spinel Ge2SiN4, -2.25% biaxial strain in the (001) plane, other dimensions held | PBEsol | static dielectric constant 15
SrMgO4 (space group C2), +0.5% biaxial strain in the (100) plane | HSE06 | longest distance from O to its first shell of neighbours 1.476 Å | strain normal to the (100) plane -0.360 %
Ca1 Fe1 Sb2 (space group P4/nmm, no. 129) | optB86b-vdW+SOC | density of states within about 0.2 eV of the Fermi level 0.711 states/eV per atom | largest spin moment on one atom 1.594 μB | largest orbital moment on one atom, in size 0.091 μB
Fe1 Ni1 (space group P4/nmm, no. 129) | MEAM (force field) | volume 11 Å³/atom; vs experiment: Fe1 Ni1 (P4/mmm): volume 11.49 Å³/atom (diffraction)
Li1 Na1 O6 Ru2 (space group C2, no. 5) | r2SCAN | volume 11 Å³/atom
CuAu-ordered CuInS2 (space group P-4m2, no. 115) | PET-OMat-S (machine-learned potential) | formation energy -0.5 eV/atom; vs experiment: CuInS2 (I-42d): formation enthalpy -221.7 kJ/mol, or -0.5744 eV/atom
C4H4N6S5 (space group P21/c, no. 14) | HSE06+D3 | calculated smallest direct gap 1.914 eV
C2 N2 Te3 (space group Pnma, no. 62), at 1 GPa | rVV10 | mean electron effective mass 0.60 m_e
In2SiO (space group I-42d) | SevenNet-l3i5 (machine-learned potential) | volume 23 Å³/atom
Cd3 Mg5 Se4 Te4 (space group R3m, no. 160) | PET-OMat-S (machine-learned potential) | shear modulus (Hill average) 13.24 GPa | Young's modulus (Hill average) 35.63 GPa | elastic constant C11 59.86 GPa | elastic constant C12 29.44 GPa | elastic constant C13 25.43 GPa | elastic constant C33 65.26 GPa
Cr1 K3 O4 (space group I-42m, no. 121) | LDA+U | largest spin moment on one atom 1.030 μB
Hf1 Se4 Sn1 (space group P-3m1, no. 164), +2% biaxial strain in the (0001) plane | optB88-vdW (remark: without LO-TO splitting) | highest zone-center phonon frequency 237 cm-1
Cd2 S3 Se2 Sn3 (space group R-3m, no. 166) | vdW-DF | mean electron effective mass 0.18 m_e
TaCoNiGa (space group F-43m) | PET-OMat-S (machine-learned potential) | lowest optical phonon at the zone centre (negative if imaginary) 123.4 cm⁻¹
H4 Li1 Lu1 (space group I41/a, no. 88) | DD-r2SCANH | onset of strong absorption (10 per μm) 4.849 eV | reflectance at 589 nm 10.99 % | refractive index at 589 nm 1.992 | extinction coefficient at 589 nm 0.000 | refractive index at 193 nm 2.152 | extinction coefficient at 193 nm 1.076
Ga1 La1 Ni2 (space group P63/mmc, no. 194) | PBEsol | formation energy -0.5 eV/atom